| Compound | Space group | System | Method | Remark | Volume per atom [Å³/atom] | lab value |
|---|---|---|---|---|---|---|
| LaScPtSi2 | I-4m2 | - | PET-MAD-S 1.6 (machine-learned potential) | - | 20 | - |
| monoclinic ordered Sn0.2Si0.4Ge0.4 | Cm, monoclinic | - | GFN1-xTB (tight binding) | - | 25 | - |
| tetragonal AgBS2 | I-42d, tetragonal | - | GGA-PBEsol | - | 16 | - |
| tetragonal Fe4HfSi3 | P4/mmm, tetragonal | - | GGA-PBEsol | - | 11 | - |
| tetragonal SnTiGe2Te2 | P4mm, tetragonal | +2.4% uniaxial strain along [001] | GGA-PBEsol | - | 22 | - |
| tetragonal ordered Hf0.75Zr0.25C | I4/mmm, tetragonal | - | BEEF-vdW | - | 13 | - |
| Al6P5As | P-4m2 | -0.8% uniaxial strain along [001] | r²SCAN | - | 21 | - |
| monoclinic Mg6IrRh2Cu3 | C2/m, monoclinic | at 12 GPa | r²SCAN+SOC | - | 14 | - |
| monoclinic ordered In0.5Al0.5P0.5Sb0.5 | Pm, monoclinic | - | HSE | - | 27 | - |
| SnGeSSe | Cm | - | PET-MAD-S 1.6 (machine-learned potential) | - | 25 | - |
| hexagonal SrHSI | P63mc, hexagonal | - | PET-OMat-S (machine-learned potential) | - | 31 | - |
| Ir2RhAl3 | Cmmm | -2% biaxial strain in the (001) plane | MACE-MPA-0 (machine-learned potential) | - | 13 | - |
| rhombohedral ordered MgS0.2Se0.2Te0.6 | R3m, rhombohedral | - | r²SCAN | - | 30 | - |
| orthorhombic HfZrAuCu | Cmm2, orthorhombic | - | r²SCAN+rVV10 | - | 18 | - |
| cubic TiMnRhGe | F-43m, cubic | -0.8% biaxial strain in the (001) plane | GGA-PBEsol | - | 13 | - |
| orthorhombic ordered Sn0.5Ge0.5S0.5Te0.5 | Pmn21, orthorhombic | - | r²SCAN+rVV10 | - | 27 | - |
| hexagonal ScRu3B2 | P6/mmm, hexagonal | - | PET-OMat-S (machine-learned potential) | - | 13 | - |
| hexagonal TiWCAs | P-6m2, hexagonal | - | GGA-PBEsol | - | 13 | - |
| rhombohedral Ge9C | R3m, rhombohedral | - | GGA-PBEsol | - | 21 | - |
| tetragonal ScTi2PdN | I4/mcm, tetragonal | - | rSCAN | - | 15 | - |
| TaNb3AsBi3 | Pmm2 | +2.4% uniaxial strain along [010] | MACE-MPA-0 (machine-learned potential) | - | 22 | - |
| tetragonal CoRh2Pt | I-4m2, tetragonal | - | HSE | doubtful | 14 | - |
| tetragonal MgAg2SiS4 | I-42m, tetragonal | at 4 GPa | PET-OMat-S+D3(BJ) (machine-learned potential) | - | 20 | - |
| SnZn3Te4 | P-43m | - | PET-OMat-S (machine-learned potential) | - | 34 | - |
| hexagonal indium nitride | P-6m2, hexagonal | - | HSE | - | 13 | InN (P63mc): volume 15.39 Å³/atom (diffraction) |
| tetragonal LuTiAl6 | P4/mmm, tetragonal | - | GGA-PBEsol | - | 17 | - |
| cubic AlLa | Pm-3m, cubic | - | BEEF-vdW | - | 28 | - |
| tetragonal NaCuHgSnSe4 | I-4, tetragonal | - | HSE | - | 28 | - |
| triclinic ordered Sr0.5Ca0.5ClBr | P-1, triclinic | - | r²SCAN | - | 31 | - |
| rhombohedral SZO | R3c, rhombohedral | - | rigid-ion Morse (force field) | - | 14 | SrZrO3 (Pnma): volume 13.79 Å³/atom (diffraction) |
| rhombohedral Ba2PtSe | R-3m, rhombohedral | - | r²SCAN | - | 35 | - |
| trigonal Mg3Hg3Se5Te | P3m1, trigonal | - | PET-OMAD-S (machine-learned potential) | - | 28 | - |